Compound  Symmetry  Case  Functional  Remark  Result  observed
rutile GeO2  P42/mnm  -  r²SCAN+U  -  shear modulus μ 149 GPa; E-modulus 373 GPa  shear modulus 150 GPa (tetragonal), Young's modulus 378 GPa (tetragonal)
GaCd₂CuSeS₃  Cm, No. 8  -  DD-r²SCANH with spin-orbit coupling  -  energy by which the lowest direct gap exceeds the band gap with the DD-r2SCANH functional 0.00 eV  -
ordered Mg₀.₅Zn₀.₅Te  P4̄m2, No. 115  Ag atom occupying a Zn lattice site (Ag_Zn)  the study of a defect (r²SCAN+rVV10, against HSE06's band edges)  -  energy of formation of the defect with the Fermi energy at the gap centre, in the growth limit that favours it 0.10 eV  -
AgYbGe  P6̄2m, No. 189  -  r²SCAN  -  volume 21 Å^3/atom  volume 19.81 Å³/atom (diffraction)
Al₂Mg₁₅Ba₂  R3̄m, No. 166  -  r²SCAN+rVV10  -  calculated bandgap energy 0.0 eV  -
SrSn  Cmcm  -  r²SCAN  -  calculated bandgap energy 0.0 eV  -
Cu8Al15RhO32  C2/m  -  r²SCAN+U  -  compression modulus 203 GPa  -
chalcopyrite CaGeN₂  -  -  HSE  -  net magnetization 0.0 μB per atom  -
Rb2ZrBr6  Fm-3m  -  r²SCAN+rVV10  -  compression modulus 17 GPa  -
Mn5Ga  Cmmm  (010) surface  RPBE  relaxed again to a c axis 7% shorter than its try's  RPBE ΔE_ads(*H) -0.43 eV; OH adsorption energy (RPBE) -0.98 eV; energy of adsorption of H minus that of OH using the Hammer–Hansen–Nørskov revised PBE (RPBE) functional 0.55 eV  -
In₂₄AuAs₇Se₂₄  P1, No. 1  -  r²SCAN+rVV10  -  compression modulus 32 GPa  -
ordered Sr₀.₂₅Ca₀.₇₅O  R3̄m, No. 166  -  r²SCAN  -  calculated bandgap energy 4.0 eV  -
(121)-oriented Pd₅CaP₂ surface  Immm, No. 71  -  r²SCAN  -  surface formation energy 1.1 J m⁻²  -
AlZnNi₃Y  P6̄2m, No. 189  -  r²SCAN  -  calculated bandgap energy 0.0 eV  -
Co2Al9  P21/c  (011) surface, no spin  r²SCAN  -  surface formation energy 1.5 J m⁻²  -
SnAl₂La₂  Cmcm, No. 63  -  r²SCAN  the magnetic order is undecided  net magnetization 0.0 μB per atom  -
Bi₂GeO₅  Cmc2₁, No. 36  -  r²SCAN  no self-trapped carrier was found  stabilization energy due to electron self-trapping 0.00 eV; small electron polaron binding energy on a metal or metalloid site 0.00 eV  -
Ca16SnV15O48  P-1  -  r²SCAN+U  -  calculated bandgap energy 0.5 eV  -
Sn2Te3  R-3m  neutral Sn vacancy, Sn-rich  r²SCAN  -  ΔEf 1.4 eV  -
(111̄)-oriented Zn₁₆Mg₇PbS₂₄ surface  Pm, No. 6  -  r²SCAN  -  surface formation energy 0.5 J m⁻²  -
MoSc₃N₄  C2/m, No. 12  -  r²SCAN  -  crystal density 5.44 g cm⁻³; ΔE vs. competing phases 11 meV per atom; atomisation energy per atom 6.38 eV per atom  -
KAl(SO4)2  P-3m1  -  r²SCAN  -  self-trapped hole level depth 2.72 eV; hole self-trapping energy 1.048 eV  -
(001)-oriented MoLa₂N₃ surface  Immm, No. 71  -  the study of adsorption in HSE06+D4 (starting from r²SCAN's structures)  -  Cl adsorption energy (HSE06+D4) -2.37 eV  -
ordered In₀.₅Ga₀.₅N  Pmc2₁, No. 26  O atom occupying a N lattice site (O_N)  a hydrogen-like model (on r²SCAN's band mass)  a hydrogen-like estimate  HSE06 donor ionization energy 0.01 eV; ionisation energy of the defect's deepest level with respect to the nearer band edge (HSE06) 0.01 eV  -
AgTmTe₂  P3m1, No. 156  -  r²SCAN+rVV10  -  compression modulus 51 GPa  -
(210)-oriented MoCoBa₂O₆ surface  Fm3̄m, No. 225  -  r²SCAN  -  surface formation energy 1.0 J m⁻²  -
(100)-oriented In₄Sb₃Se surface  I4̄2m, No. 121  -  r²SCAN+rVV10  -  surface formation energy 0.4 J m⁻²  -
NiTaO4  I41md  -  r²SCAN+U  -  crystal density 7.83 g cm⁻³; ΔE vs. competing phases 90 meV per atom  -
(010)-oriented PtBaAs₂ surface  Cmcm, No. 63  slab: large  r²SCAN  -  S adsorption energy (r2SCAN) -0.30 eV  -
(110)-oriented AlCdAgTe₃ surface  Cc, No. 9  -  r²SCAN+rVV10  -  surface formation energy 0.4 J m⁻²  -
RuLa₂N₃  Immm, No. 71  -  r²SCAN  -  shear modulus μ 84 GPa; E-modulus 215 GPa  -
Sc2WO6  P42/mnm  neutral O vacancy, O-rich  r²SCAN  -  ΔEf 6.0 eV  -